Computed values

At the r2SCAN+U level, TlCa2MnO5 in Ima2, No. 46 shows a formation energy of -2.30 eV per atom.

At the r2SCAN level, RbRaBr3 in Pnma shows a volume of 40.1 Å³ per atom.

At the r2SCAN level, Th2RuC2 in I4/mmm, No. 139 shows a density of 10.70 g/cm³ and a cohesive energy of 7.03 eV/atom.

At the r2SCAN level, Ho3Au4Sb4 in I-42m, No. 121 shows a formation energy of -0.78 eV per atom.

At the r2SCAN+U level, AlU3O6(OH)6 in R-3, No. 148 shows a largest atomic moment of 0.87 μB, a magnetisation of 0.00 T and a lead of parallel spins over the best other order of -8 meV per magnetic atom.

At the PBE level, ScIr3B2 in P6/mmm, No. 191 shows a largest atomic moment of 0.23 μB, a magnetisation of 0.05 T, a size of the spin polarisation at Fermi level of 23 % and a lead of parallel spins over the best other order of 8 meV per magnetic atom.

According to r2SCAN, Nd2ZnO4 in Pmm2, No. 25 (remark: 4f moments left out) has a magnetic moment of 0.00 μB per atom.

At the r2SCAN level, U3CS in Cm, No. 8 shows a volume of 18.4 Å³ per atom.

At the r2SCAN level, CaHgSn in P6_3/mmc, No. 194 shows a volume of 27.4 Å³ per atom.

According to r2SCAN, NaLiHgO2 in P4/nmm, No. 129 has a bulk modulus of 52 GPa.

At the r2SCAN+rVV10 level, ThBi2 in P4/nmm, No. 129 shows a shear modulus of 32 GPa and a Young's modulus of 84 GPa.

When BaMg2Sb2 (P-3m1) is measured, the volume is 31.92 Å³/atom (diffraction). According to LDA, BaMg2Sb2 in I4/mmm, No. 139 (compare: structure) has a volume in LDA of 28.76 Å³ per atom and a formation energy in LDA of -0.787 eV per atom.

At the PBE level, K2CuAlSb2 in Pmma, No. 51 (NM calculation) shows a density of 3.56 g/cm³, a cohesive energy of 2.64 eV/atom and a states at Fermi level of 0.06 per eV per atom.

According to r2SCAN, KMn2N2 in I4/mmm, No. 139 has a volume of 15.1 Å³ per atom.

At the PBEsol level, BaCaMnH7 in P-42_1m, No. 113 shows a volume of 10.7 Å³ per atom.

At the PBE level, Hf2AlGe2 in P4/mbm, No. 127 shows a calculated band gap of 0.00 eV.

According to r2SCAN, YZr2B5H in R-3m, No. 166 has a volume of 10.7 Å³ per atom.

Experiment gives LiCoO2 (α-NaFeO2 type, R-3m) a density of 5.2 g/cm³ (theoretical (fully dense) value). According to r2SCAN+U, lithiated spinel LiCoO2 has a density of 5.13 g/cm³ and an energy above competing phases of -56 meV/atom.

According to r2SCAN, Mg2Ti3F15 in P2/m has a volume of 15.0 Å³ per atom.

At the PBE level, Cs2TiO3 in Cmcm, No. 63 shows a magnetic moment of 0.00 μB per atom.

At the r2SCAN level, CsSbCl6 in R-3, No. 148 shows a magnetic moment of 0.00 μB per atom.

According to r2SCAN, LaAuBiSb in P4/nmm, No. 129 has a density of 10.07 g/cm³, an energy above competing phases of 57 meV/atom, a cohesive energy of 3.86 eV/atom and a states at Fermi level of 0.20 per eV per atom.

At the r2SCAN+rVV10 level, SrPbHf2O6 in R3 shows a formation energy of -3.28 eV per atom.

According to r2SCAN+U+rVV10, Sr2VO3Br in Pmmn has a density of 5.04 g/cm³ and an energy above competing phases of -8 meV/atom.